PBEsol run on BaAl₄ [#139] finished: average volume per atom = 22.9 Å^3/atom
PBEsol run on PtNiAl3 [P3m1] finished: average volume per atom = 14.7 Å^3/atom
PBEsol run on ScYN₂ [#129] finished: average volume per atom = 12.8 Å^3/atom
r2SCAN run on ordered MoAs₀.₅P₀.₅ [#187] finished: average volume per atom = 15.2 Å^3/atom
PBEsol run on rock salt ZrN finished: average volume per atom = 11.8 Å^3/atom [experiment: volume = 11.99 Å³/atom (diffraction)]
PBEsol run on ordered W₀.₂₅Mo₀.₇₅ [#123] finished: average volume per atom = 15.4 Å^3/atom
PET-OMAD-S (machine-learned potential) run on CaPb [#123] finished: average volume per atom = 28.6 Å^3/atom
SevenNet-0 (machine-learned potential) run on Sr [#225] finished: average volume per atom = 54.9 Å^3/atom [experiment: volume = 56.32 Å³/atom (diffraction)]
MACE-MPA-0 (machine-learned potential) run on ZrInN₂ [#129], 2 + 2 superlattice finished: average volume per atom = 12.9 Å^3/atom
PBE run on xenotime-type LuPO₄ finished: average volume per atom = 11.8 Å^3/atom [experiment: volume = 11.40 Å³/atom (diffraction)]
modified Tersoff (force field) run on hexagonal diamond Si [P63/mmc], -3% biaxial strain in the (10-10) plane finished: average volume per atom = 19.2 Å^3/atom [experiment: unstrained Si (Fd-3m): volume = 20.02 Å³/atom (298 K, diffraction)]
LDA run on AlB2-type YB₂ [#191] finished: average volume per atom = 11.5 Å^3/atom [experiment: volume = 11.98 Å³/atom (diffraction)]
PBEsol run on Ta₃AlC [#221] finished: average volume per atom = 15.4 Å^3/atom
r2SCAN run on ZrTiN2 [R-3m] finished: average volume per atom = 10.8 Å^3/atom
LDA run on bcc V finished: average volume per atom = 12.6 Å^3/atom [experiment: volume = 13.82 Å³/atom (diffraction)]
PBEsol run on zinc blende Si₀.₅Ge₀.₅ finished: average volume per atom = 21.3 Å^3/atom
PBEsol run on BaAu₂S₂ [#139] finished: average volume per atom = 21.3 Å^3/atom [experiment: BaAu2S2 (I41/amd): volume = 26.10 Å³/atom (293 K, diffraction)]
PET-OMAD-S (machine-learned potential) run on Ga₃NP₂ [#156] finished: average volume per atom = 17.0 Å^3/atom
r2SCAN run on rock salt BaTe [#225] finished: average volume per atom = 44.0 Å^3/atom [experiment: volume = 42.62 Å³/atom (diffraction)]
LDA run on cubic SrF2 [Fm-3m] finished: average volume per atom = 15.1 Å^3/atom [experiment: volume = 15.54 Å³/atom (diffraction)]
r2SCAN run on RuCu₂Al [#225] finished: average volume per atom = 12.6 Å^3/atom
PBEsol run on Ba₂LaSbO₆ [#148] finished: average volume per atom = 15.9 Å^3/atom
PET-OMAD-S (machine-learned potential) run on AgRh₃ [#221] finished: average volume per atom = 14.2 Å^3/atom
PET-OMAD-S (machine-learned potential) run on WC-type TaC [P-6m2] finished: average volume per atom = 11.3 Å^3/atom [experiment: TaC (Fm-3m): volume = 11.04 Å³/atom (diffraction)]